Simulation summary

orthorhombic Cs1 La1 S3 Zn1 (Cmcm) was studied in r2SCAN+rVV10, where its ρ_calc equals 4.10 g/cc, its formation energy ΔE_cp relative to the most competing phases equals 9 meV/atom and its E_coh per atom equals 4.43 eV/atom.

tetragonal C5 Hf4 Zr1 (I4/m) was studied in GGA-PBEsol, where its ρ_calc equals 11.66 g/cc, its formation energy ΔE_cp relative to the most competing phases equals 2 meV/atom and its electronic density of states at the Fermi level N(E_F) equals 0.14 per eV per atom.

Within r2SCAN+rVV10, Zr2TiTe4 (C2/m) is found to have an average volume per atom of 26 Å³ per atom.

monoclinic Bi1 O5 Pb1 V1(001) surface (C2/m) was studied in r2SCAN meta-GGA, where its surface energy γ equals 0.5 J/m2.

monoclinic Fe1 Ge2 Zr2 (C2/m) was studied in r2SCAN meta-GGA, where its total magnetic moment per atom equals 0.0 μ_B/atom.

tetragonal Al2 C1 Te1 (I-42d) was studied in r2SCANh, where its computed smallest valence-to-conduction band separation at the same k-point equals 1.55 eV, its computed SOC-corrected band gap equals 1.43 eV, its ρ_calc equals 4.33 g/cc and its formation energy ΔE_cp relative to the most competing phases equals 106 meV/atom.

Within RPA, on RPBE's structures, tetragonal La1 Ni2 Si2(001) surface (I4/mmm) is found to have a hydrogen adsorption energy in the random phase approximation of -0.11 eV, an adsorption energy of CO in the random phase approximation of -1.06 eV and a RPA relative adsorption energy E_ad(H) − E_ad(CO) of 0.96 eV.

Within r2SCAN meta-GGA, MoPt2-type WPt2(110) surface is found to have a ΔE_CO* (r2SCAN) of -1.713 eV.

Within r2SCAN meta-GGA, orthorhombic O5 Sc2 Sn1 (Cmcm) is found to have a formation energy per atom of -3.1 eV/atom.

Sr3Ni2Ga3 (Cmcm) was studied in r2SCAN meta-GGA, where its average volume per atom equals 24 Å³ per atom.

hexagonal Ge3 Si3 Y10 (P-62m) was studied in r2SCAN meta-GGA, where its average volume per atom equals 25 Å³ per atom.

tetragonal Nb1 O4 Ru1 (I41md) was studied in r2SCAN meta-GGA, where its elongation ratio of the Wulff shape equals 1.31, its flatness of the Wulff polyhedron equals 1, its proportion of the equilibrium particle surface occupied by the dominant facet type equals 54 %, its weighted surface energy γ̄ (Wulff shape) equals 1.261 J/m2, its energy of formation for a particle 5 nanometres in size equals -1.996 eV/atom and its equilibrium morphology sphericity equals 0.89.

Within r2SCAN+rVV10, triclinic Bi4 Cd3 Sb2(001) surface (P-1) is found to have a surface energy γ of 0.4 J/m2.

Ba2CoMoO6 (Fm-3m) was studied in r2SCAN+U, where its largest atomic magnetic moment equals 2.64 Bohr magnetons, its magnetic polarization J equals 0.00 T and its lowest energy among non-FM spin configurations, referenced to FM equals -9 meV per magnetic atom. Measurements on it find an ordered moment of 2 μB (for Co, 4 K, neutron diffraction).

tetragonal K1 Nb2 O6 Sr1(102) surface (P4/mmm) was studied in r2SCAN+rVV10, where its surface energy γ equals 1.5 J/m2.

monoclinic Eu1 O4 Sb1(001) surface (P21/c) was studied in r2SCAN+rVV10, where its surface energy γ equals 1.5 J/m2.

tetragonal Ag1 Ga1 Hg2 Se4 (I-4) was studied in r2SCAN+rVV10, where its total magnetic moment per atom equals 0.0 μ_B/atom.

orthorhombic As7 Cu1 In32 P24 (Cmm2) was studied in HSE06 hybrid DFT, where its computed band gap E_g equals 0.7 eV.

Within HSE06, as a correction to r2SCAN+rVV10, tetragonal Be1 Hg3 Se4(001) surface (I-42m) is found to have an ionisation energy calculated with HSE06 of 5.57 eV and a hybrid-functional (HSE06) electron affinity at the most stable facet of 4.69 eV.

hexagonal Be1 Na1 Sb1 (P63/mmc) was studied in r2SCANh, where its total magnetic moment per atom equals 0.0 μ_B/atom.

Ca7NiSc16Se32 (C2/m) was studied in r2SCAN meta-GGA, where its modulus of elasticity in shear equals 34 GPa and its elastic modulus (E) equals 83 GPa.

trigonal Sc2CH2 (P-3m1) was studied in r2SCAN meta-GGA, where its average volume per atom equals 11 Å³ per atom.

monoclinic Cs3 In1 O3 (P21/c) was studied in an optimally tuned hybrid with spin-orbit coupling, where its computed band gap E_g equals 4.5 eV.

Within HSE06 with spin-orbit coupling, tetragonal B1 Mg3 N3 (P4/mmm) is found to have a computed band gap E_g of 1.3 eV.